DFT results

PBEsol predicts that diyttrium carbide electride [R-3m] has a volume per atom of 22.3 Å³ per atom. As measured, it has a volume of 22.71 Å³/atom (diffraction). PET-OMat-S (machine-learned potential) gives Mg4Au3 [I4/mmm] a B_0 of 63 GPa. r²SCAN+D3(BJ) gives CdReSr2O6 [Fm-3m] a maximum site-projected spin moment of 0.454 μ_B. PET-OMAD-S (machine-learned potential) gives D022 TaPd3 [I4/mmm] a stiffness matrix element C44 of 122.1 GPa, a Poisson's ratio (Hill) of 0.315, a longitudinal wave velocity of the polycrystalline aggregate of 4.987 km s⁻¹, a shear sound speed (polycrystalline) of 2.594 km s⁻¹ and a Debye temperature (elastic) of 351.1 K. PBEsol gives AlNi4La2Si3 [P-4m2] a density of states within about 0.2 eV of the Fermi energy of 0.717 states/eV per atom. SCAN predicts that Sn3Pb4Se7 [R3m] (on the lattice of Pb4Sn3S7) has a calculated energy gap of 0.00 eV. HSE06 gives K2PdS2 [Cmc21] a calculated smallest direct gap of 2.804 eV. DD-PBE0 gives potassium niobate [Pm-3m] (+3% uniaxial strain along [001], other dimensions held) a calculated smallest direct gap of 3.285 eV and a median of the energy distribution of optical transitions of 6.187 eV. vdW-DF3-opt1 predicts that FeZr2Si3 [P63/mmc] has a density of states within about 0.4 eV of the Fermi energy of 0.668 states/eV per atom. optB88-vdW gives In2Ru3B2 [Cmmm] a formation energy from the elements of 0.04 eV per atom. HSE06 gives GaNiF6 [R-3] (spins alternating (10-10) planes) a net magnetic moment μ of 0.00 μB per atom. v2-sregTM predicts that Ti2IrAl5 [C2/m] has a density of states within about 0.2 eV of the Fermi energy of 0.517 states/eV per atom. r2SCAN predicts that In7As3Sb4 [R3] has a formation energy from the elements of -0.30 eV per atom. LDA gives MnScCsI6 [P312] a net magnetic moment μ of 0.56 μB per atom. PBEsol gives PtGe3Ni2Si3 [Amm2] (at 12 GPa) a volume per atom of 13.5 Å³ per atom. SevenNet-0 (machine-learned potential) predicts that Ba2RuHgN [P4/mmm] has a formation energy from the elements of -0.37 eV per atom. r2SCAN predicts that Mn4CoFe [P21/m] (remark: doubtful) has a ρ of 7.030 g/cc, an avg. NN distance r_NN of 2.556 Å, a lattice parameter a of 4.565 Å, a unit cell dimension b of 5.524 Å, a lattice parameter c of 6.273 Å and a β angle of the conventional unit cell of 92.66 deg. PBEsol+SOC gives NiPtCo2 [Pmmm] a calculated energy gap of 0.00 eV. PBEsol gives BaSrHgGe [P-43m] a volume per atom of 30.6 Å³ per atom. PBEsol gives MnIn3Zn2S8 [R-3m] a reflectance R at λ = 589 nm of 27.86 %, an index of refraction n for 589 nm light of 3.065, a 589 nm extinction coefficient of 0.686, an index of refraction n for 193 nm light of 2.074 and a 193 nm extinction coefficient of 2.034. HSE06 gives PbAu2Sb [P4/mmm] a formation energy from the elements of 0.01 eV per atom. r²SCAN+rVV10 predicts that bismuth ferrite [P4mm] (+3% uniaxial strain along [100]) has a volume per atom of 13.0 Å³ per atom. When unstrained BiFeO3 (R3c) is measured, the volume is 12.40 Å³/atom (10 K, diffraction). optPBE-vdW gives LuY3La2O9 [P3m1] (+0.8% biaxial strain in the (10-10) plane) a calculated smallest direct gap of 4.089 eV. N12-SX predicts that HgBaKSb [P-43m] (remark: doubtful) has a 589 nm extinction coefficient of 2.577. r²SCAN+rVV10 predicts that AgFeO4 [I-4] (-0.8% biaxial strain in the (100) plane) has a calculated energy gap of 0.00 eV. PBEsol predicts that PdCuSn6 [P-1] (remark: without LO-TO splitting) has an ω_max(Γ) of 204 cm⁻¹. r2SCAN gives Au2Ca5 [C2/c] (-3.6% uniaxial strain along [010]) a largest Au–ligand distance in the first coordination shell of 3.656 Å and an average lateral strain of 1.237 %. r2SCAN predicts that SbSeO [I4/mmm] has a volume per atom of 19.2 Å³ per atom. PET-OMAD-S (machine-learned potential) predicts that SnTaSi6C4Ge4 [Amm2] has a lowest zone-centre optic mode frequency (negative when imaginary) of -105.8 cm⁻¹. MS-PBEl predicts that Al4Cu2Rh [Cmmm] (-2% biaxial strain in the (001) plane) has a density of states within about 0.2 eV of the Fermi energy of 0.245 states/eV per atom. PBEsol predicts that ScSbS [P4/nmm] (+4.5% uniaxial strain along [001]) has a volume per atom of 21.8 Å³ per atom. HSE06 gives HfVO4 [C2/m] a shortest V–neighbor distance in the first coordination shell of 1.661 Å and a largest V–ligand distance in the first coordination shell of 1.661 Å.